First-principles data

Q: What does GFN1-xTB (tight binding) give for W₇Mo intermetallic (C2/m) (ε_biax = +0.5% in the (001) plane)?
A: The elastic strain energy is 1.247 meV atom⁻¹ and the mean biaxial stress (tension positive) is 2.194 GPa.

Task: estimate the GGA-PBE result for Cu₂ZnO₄ (copper zinc oxide) (I4₁/amd) (ε_biax = -1% in the (110) plane).
Answer: computed band gap 0.33 eV

Q: What does SevenNet-0 (machine-learned potential) give for HfNbN₂ (hafnium niobium nitride) (P-6m2)?
A: The K0 is 292 GPa.

Task: estimate the GGA-PBEsol result for ScInN₂ (scandium indium nitride) (R-3m) (ε_biax = +1.6% in the (0001) plane) (remark: without LO-TO splitting).
Answer: highest optical phonon frequency at Γ 562 cm^-1

Task: estimate the PBE0@PBE result for Hf1 O8 Si2 Sn1 (I-4m2) (-1.5% biaxial strain in (001), no Poisson relaxation).
Answer: computed band gap 5.88 eV

Task: estimate the GGA-PBE result for In₂GaAlAs₄ (indium gallium aluminum arsenide) (P-42m).
Answer: calculated density 4.911 g/cm³, average nearest-neighbour interatomic distance 2.544 Å, cell parameter a 5.948 Å, lattice constant c 5.983 Å and average As-site bond length (4 nearest neighbors) 2.583 Å

Q: What does HSE06@PBE give for HfZrSnS₆ (hafnium zirconium tin sulfide) (P3m1)?
A: The computed direct gap Eg,dir is 2.546 eV.

Q: What does WC give for MgZnO₂ (magnesium zinc oxide) (P3m1) (ε_biax = -1% in the (0001) plane)?
A: The atomic volume is 11.7 Å^3/atom.

Q: What does GGA-PBEsol give for silver diphosphide (AgP₂) (P2₁/c) (ε_biax = -2% in the (001) plane)?
A: The direction-averaged hole mass mh (harmonic mean) is 0.298 m0, the elastic strain energy is 5.788 meV atom⁻¹ and the mean biaxial stress (tension positive) is -2.574 GPa.

Task: estimate the GGA-PBE result for Cd4 S3 Se1 (Amm2) (-1.5% [010] uniaxial strain).
Answer: elastic strain energy 1.069 meV atom⁻¹ and uniaxial stress (+ tensile, − compressive) -0.735 GPa

Q: What does r2SCAN meta-GGA give for HfZr₂TiO₈ (hafnium zirconium titanium oxide) (C222) (-0.8% [001] uniaxial strain)?
A: The lowest ω_opt(Γ) (< 0 if imaginary) is 93.64 cm^-1.

Q: What does rev-vdW-DF2 give for Ge3 O8 Sn5 (Cm)?
A: The cell parameter a is 4.980 Å, the unit cell dimension b is 4.610 Å, the lattice constant c is 23.51 Å, the calculated density is 5.780 g/cm³, the average nearest-neighbour interatomic distance is 2.068 Å and the conventional-cell β is 90.08 degrees.

Q: What does MACE-MPA-0 (machine-learned potential) give for LaGdCuO₄ (lanthanum gadolinium copper oxide) (I4mm) (ε_biax = +1.5% in the (001) plane)?
A: The elastic strain energy is 6.136 meV atom⁻¹ and the mean biaxial stress (tension positive) is 4.690 GPa.

Q: What does HSE06 hybrid DFT give for K1 O2 S1 Ta1 (P4/mmm)?
A: The computed direct gap Eg,dir is 1.369 eV.

Q: What does r²SCAN+rVV10 give for Rb2AgTiF6 (Fm-3m)?
A: The computed band gap is 0.00 eV.

Task: estimate the r²SCANh result for I-gold monobromide (ε_biax = +3% in the (001) plane).
Answer: computed direct gap Eg,dir 2.712 eV

Task: estimate the DFT-LDA result for ZnBi intermetallic (Pbca) (ε_biax = +1.5% in the (001) plane).
Answer: computed band gap 0.00 eV

Q: What does r2SCAN meta-GGA give for Rb₂AuCuO₂ (rubidium gold copper oxide) (C2/m)?
A: The arithmetic mean of the Voigt and Reuss shear moduli is 7.65 GPa, the E_Hill is 20.57 GPa, the νH is 0.344, the vL (polycrystal) is 2.528 km/s and the isotropic aggregate VS is 1.234 km/s.

Q: What does SevenNet-0 (machine-learned potential) give for AuCuSn₈ intermetallic (C222) (+1.6% uniaxial deformation along [010], cell otherwise fixed)?
A: The elastic strain energy is 1.063 meV atom⁻¹ and the uniaxial stress (+ tensile, − compressive) is 0.838 GPa.

Task: estimate the PET-OMat-S (machine-learned potential) result for Co₃PdSi₄ (cobalt palladium silicide) (R3).
Answer: atomic volume 11.7 Å^3/atom

Task: estimate the WC result for Ga3AlN4 (P-43m) (+1% uniaxial strain along [111], other dimensions held).
Answer: computed band gap 1.96 eV
In experiments on Ga3AlN4 (alloy, P63mc), the band gap is 3.95 eV (film, 106 nm, 300 K, spectroscopic ellipsometry).

Task: estimate the AM05 result for C1 N3 Ru2 Ta2 (C2/m) (remark: doubtful: it includes the strain energy of another functional's geometry).
Answer: E_f -0.15 eV atom⁻¹

Q: What does GFN1-xTB (tight binding) give for Al1 B3 P4 (P-43m) (+0.5% [111] uniaxial strain)?
A: The atomic volume is 14.4 Å^3/atom.

Task: estimate the PET-OMat-S (machine-learned potential) result for TlAl₂P₃ (thallium aluminum phosphide) (I-4m2).
Answer: E_f -0.33 eV atom⁻¹

Q: What does GGA-PBE give for an ultrathin sheet of Ge1 Se1 Sn1 Te1 (remark: doubtful)?
A: The CBM depth below vacuum is 3.20 eV.

Task: estimate the r2SCAN meta-GGA result for zinc-blende cadmium telluride (F-43m).
Answer: cell parameter a 6.558 Å, calculated density 5.652 g/cm³, average nearest-neighbour interatomic distance 2.840 Å, minimum distance from Cd to its nearest neighbors 2.840 Å and maximum distance from Cd to its first-shell neighbors 2.840 Å
In experiments on it, a = 6.482 Å (zinc blende) and the density is 5.85 g/cm³ (300 K).

Q: What does DFT-LDA give for PbZrO3 (P4mm) (on the lattice of PbTiO3)?
A: The computed direct gap Eg,dir is 2.488 eV.

Q: What does SCAN give for cubic potassium tantalum oxide (ε_biax = -2.4% in the (001) plane)?
A: The electron effective mass is 0.41 m0.
In the lab, unstrained KTaO3 (perovskite, Pm-3m) shows an electron mass of 0.8 m_e (density-of-states, Seebeck coefficient).

Task: estimate the PET-OMat-S (machine-learned potential) result for CoNi₂Si₆ (cobalt nickel silicide) (Immm) (+1% [100] uniaxial strain).
Answer: atomic volume 13.1 Å^3/atom

Q: What does GGA-PBE give for SrAl2HfO6 (P4/mmm) (at 6 GPa)?
A: The atomic volume is 10.0 Å^3/atom.

Task: estimate the PET-OMat-S (machine-learned potential) result for Ga5PAs4 (I-4).
Answer: atomic volume 23.2 Å^3/atom

Q: What does revTPSS give for MgIn (P4/mmm) (+2% biaxial strain in the (110) plane, other dimensions held)?
A: The computed band gap is 0.00 eV.